Calculated properties

With AM05+U, we obtain for Sr₃BaO₄ (Pm3̄m) a volume of 18 Å³ per atom.
With HSE06, we obtain for Cu3Au-type Ir₃Ti (at 2 GPa) a volume of 14 Å³ per atom. Experiment gives Ir3Ti (Pm-3m) at ambient pressure a volume of 14.36 Å³/atom (diffraction).
Calculations on HgCaPH (P6₃mc) with r2SCAN yield a volume of 19 Å³ per atom.
With MACE-MPA-0 (machine-learned potential), we obtain for ZnPb₃Se₃Te (Pm) a volume of 36 Å³ per atom.
Calculations on SnSi₇C₈ (R3m) ((0001) in-plane biaxial strain of -1%) with PET-MAD-S 1.6 (machine-learned potential) yield a volume of 11 Å³ per atom.
Calculations on TiBeCdSe₄ (I4̄) with PBEsol yield a volume of 25 Å³ per atom.
Calculations on Ag₃Ni₄W (I4/mmm) with r2SCAN+rVV10 yield a volume of 13 Å³ per atom.
With r2SCAN, we obtain for Pt₇Mo₆ (R3̄m) a volume of 16 Å³ per atom.
Calculations on CoK₂As₂ (Cmcm) with PBE yield a volume of 27 Å³ per atom.
With rev-vdW-DF2, we obtain for TiHf₂Te₆ (C2/m) a volume of 30 Å³ per atom.
Calculations on MnNiY (Pmma) with HSE06 yield a volume of 17 Å³ per atom.
With PBEsol, we obtain for Sc₂AsSb (Imma) a volume of 22 Å³ per atom.
With LDA, we obtain for C₂Cl₄N₃P (Cmcm) ((010) in-plane biaxial strain of -0.75%) a volume of 18 Å³ per atom.
Calculations on YHfNO2 (I212121) with HSE06 yield a volume of 13 Å³ per atom.
Calculations on cubic double perovskite lead scandium niobate with SevenNet-l3i5 (machine-learned potential) yield a volume of 14 Å³ per atom.
Calculations on Bi₂Pb₅OSe (P4/mmm) with MACE-MPA-0 (machine-learned potential) yield a volume of 30 Å³ per atom.
With r2SCAN, we obtain for NiBa₄AsO₈ (Cmmm) a volume of 15 Å³ per atom.
Calculations on InBN2 (P3m1) with WC yield a volume of 10 Å³ per atom.
With HSEsol, we obtain for Al₂Co (Fm3̄m) a volume of 14 Å³ per atom.
With rev-vdW-DF2, we obtain for Zr₃Se₅Te (R3) a volume of 26 Å³ per atom.
With r2SCAN, we obtain for ZnBe₂Mg₂Te₅ (R3m) (at 0.5 GPa) a volume of 23 Å³ per atom.
Calculations on Ag₃PrSb₂ (P3̄m1) with SevenNet-0 (machine-learned potential) yield a volume of 24 Å³ per atom.
With rVV10, we obtain for Mo₂Hf₃Se₉Te (P3m1) (at 1 GPa) a volume of 24 Å³ per atom.
With PET-OMAD-S (machine-learned potential), we obtain for PbBa₂S₃ (P3̄m1) a volume of 30 Å³ per atom.
Calculations on Cr3WTi2C6 (C2/m) (-3% uniaxial strain along [010]) with r2SCAN yield a volume of 9 Å³ per atom.
Calculations on Mn₄HfTi₃ (Fmmm) with PBEsol yield a volume of 13 Å³ per atom.
Calculations on ZnTe (P63/mmc) with MACE-MPA-0 (machine-learned potential) yield a volume of 24 Å³ per atom. In the lab, ZnTe (F-43m) shows a volume of 28.08 Å³/atom (diffraction).
With PBEsol, we obtain for Cu₃Pt₄ (R3) a volume of 14 Å³ per atom.
Calculations on PbIn₂HgI₃Cl (P1) (P1 ordering, 40% unlike pairs) with MACE-MPA-0 (machine-learned potential) yield a volume of 40 Å³ per atom.
Calculations on Sn₂Cd₂AsSb₃ (C2) with r2SCAN yield a volume of 33 Å³ per atom.
Calculations on Al₄RhCoIr (Amm2) ((001) in-plane biaxial strain of +2%) with PET-OMat-S (machine-learned potential) yield a volume of 15 Å³ per atom.
With OFR2, we obtain for mercury(II) metavanadate (HgV₂O₆) (Amm2) a volume of 18 Å³ per atom. When HgV2O6 (Pbca) is measured, the volume is 11.81 Å³/atom (diffraction).